DFT results

| compound | symmetry | system | functional | remark | calculated band gap [eV] | lab value |
|---|---|---|---|---|---|---|
| CdGeP2 chalcopyrite | - | - | HISS | - | 2.25 | band gap 1.72 eV (chalcopyrite) |
| OF2 | I4_1/amd | under an applied pressure of 1 GPa | HSE06+D3 | - | 6.02 | - |
| Rb2TeCl4I2 | I4/m | with the lattice vectors of Cs2TeCl4I2 | HSE | - | 2.61 | - |
| ScRhPdCu intermetallic | Pmmm | - | HSE | - | 0.00 | - |
| manganese zinc telluride MnZn3Te4 | P-42m | - | HSE | - | 2.23 | - |
| RbClF2 | R-3m | - | rSCAN | - | 3.86 | - |
| PbSiGe2 | Pmm2 | with the lattice vectors of SnSiGe2 | r²SCAN | - | 0.00 | - |
| CoIn intermetallic | Pm-3m | - | r²SCAN | - | 0.00 | - |
| RbBrF | I4/mmm | - | N12 | - | 2.36 | - |
| Zr2Cu4Se3S3 | Cm | -4.5% (001) biaxial strain | HSE | - | 0.88 | - |
| chalcopyrite CdSiAs2 | I-42d | - | HISS | - | 1.97 | band gap 1.51 eV (chalcopyrite) |
| Al2In4P3Sb3 | P3m1 | - | HSE | - | 0.15 | - |
| cesium rubidium potassium sulfide Cs2RbKS2 | P-4m2 | - | r²SCAN | - | 2.28 | - |
| As4S3O | P1 | -3% (001) biaxial strain | N12-SX | - | 1.44 | - |
| PbZn3Se3Te | R3m | - | r2SCAN+rVV10 | doubtful: the gap is so narrow that the bands may be crossed or inverted | 0.10 | - |
| nickel copper silicide Ni2CuSi | I4/mmm | - | DFT-LDA | - | 0.00 | - |
| magnesium cadmium sulfide MgCd5S6 | Cm | - | HSE | - | 2.43 | - |
| strontium platinum arsenide SrPtAs | I4_1md | - | AM05 | - | 0.00 | SrPtAs (P63/mmc): band gap 0 eV (a metal, no gap) |
| LaPtSn3 | I4mm | - | N12 | - | 0.00 | - |
| copper iodide CuI | F-43m | with the lattice vectors of CuAt | WC | - | 0.73 | unstrained CuI (F-43m): band gap 3.0 eV |
| Mg6SSe5 | C2/m | - | r2SCAN+D4 | - | 2.58 | - |
| RbCl2F | P4/mmm | +1% uniaxial strain along [100] | DFT-LDA | - | 2.11 | - |
| iridium nitride Ir4N | Pm-3m | - | GGA-PBEsol | - | 0.00 | - |
| strontium calcium sulfide Sr2CaS3 | P-3m1 | - | HSE | - | 3.42 | - |